Measurements on MgF2 (P42/mnm) find a shear modulus of 54.7 GPa (298 K, ultrasonic pulse superposition). Measurements on MgF2 (tetragonal, P42/mnm) find a Young's modulus of 138.5 GPa. BLYP gives fluorite-type magnesium difluoride a polycrystalline shear modulus in the Voigt-Reuss-Hill approximation of 48.24 GPa, an aggregate Young's modulus Y (VRH) of 126.9 GPa, an elastic stiffness constant C<sub>11</sub> of 273.1 GPa, an elastic stiffness constant C<sub>12</sub> of 35.38 GPa and an elastic stiffness constant C<sub>44</sub> of 23.62 GPa.
PBE gives zeta phase FeZn<sub>13</sub> (-1% (001) biaxial strain) a N(E) within ~0.4 eV of E<sub>F</sub> of 0.310 states/eV per atom, a spin polarization P close to the Fermi level of -14.56 %, a largest local magnetic moment (spin contribution) of 0.813 Bohr magnetons and a mean in-plane stress (negative in compression) of -1.544 GPa.
PBEsol predicts that CaYGaO4 (space group I4mm) has a calculated lowest direct bandgap of 4.096 eV.
PBEsol predicts that In<sub>2</sub>GaAlSe<sub>6</sub> (space group R3, No. 146) (+3% strain along [0001], no Poisson relaxation) (remark: doubtful) has a N(E) within ~0.2 eV of E<sub>F</sub> of 0.025 states/eV per atom.
PBE+D3(BJ) gives Zn<sub>2</sub>Cd<sub>3</sub>Sn<sub>3</sub>O<sub>8</sub> (space group P4mm, No. 99) (at 2 GPa) a volume change of -8.179 %.
BLYP gives tetragonal perovskite barium metatitanate (+2% (110) biaxial strain) (remark: doubtful: it relaxed to a cell whose proportions differ from the given one's by over 8%) an E<sub>strain</sub> of 6.070 meV atom⁻¹ and a mean in-plane stress (negative in compression) of 3.486 GPa.
PBEsol gives Co2NiGe6 (space group P-3m1) a N(E) within ~0.2 eV of E<sub>F</sub> of 0.315 states/eV per atom.
LDA gives half-Heusler niobium iron antimonide a calculated lowest direct bandgap of 1.163 eV.
PBEsol gives GaAl<sub>2</sub>Sb<sub>3</sub> (space group I-4m2, No. 119) an elastic stiffness constant C<sub>33</sub> of 80.59 GPa and an elastic stiffness constant C<sub>44</sub> of 37.41 GPa.
RPBE gives RbLiClBr (space group R3m) an average electron effective mass of 0.43 m0.
r2SCAN+D3(BJ) predicts that ZrPtSe4 (space group P2/m) (at 1 GPa) has an atomic volume of 23 Å³/atom.
LDA predicts that ScCo<sub>4</sub>Al<sub>8</sub> (space group I4/mmm, No. 139) (-1.6% (110) biaxial strain) has a calculated electronic band gap of 0.0 eV.
WC predicts that ordered RuGe<sub>0.25</sub>Si<sub>0.75</sub> (space group R3, No. 146) (biaxially strained by +3% in the (0001) plane, cell otherwise fixed) (remark: doubtful: the gap is so narrow that the bands may be crossed or inverted) has a calculated lowest direct bandgap of 0.214 eV.
r2SCAN+rVV10 gives HfPdSi (space group Pnma) (at 15 GPa) a lowest ω<sub>opt</sub>(Γ) (< 0 if imaginary) of 116.8 cm-1.
vdW-DF-cx predicts that Au<sub>2</sub>PbSnS<sub>5</sub> (space group P3m1, No. 156) has an E<sub>f</sub> of -0.3 eV atom⁻¹.
PBE predicts that Cu<sub>3</sub>CoNi<sub>2</sub>P<sub>3</sub> (space group Amm2, No. 38) (-0.5% (010) biaxial strain) (remark: doubtful) has a relative change in the (010) interplanar spacing of 0.593 %.